Computed values

At the PET-MAD-S 1.6 (machine-learned potential) level, Si6Ge3CSn2 [Cm] (-0.75% biaxial strain in the (001) plane) shows a volume of 20.8 Å3/atom. According to LDA, Cs3CdBr5 [I4/mcm] has a volume of 36.6 Å3/atom. In experiments on it, the volume is 40.29 Å³/atom (diffraction).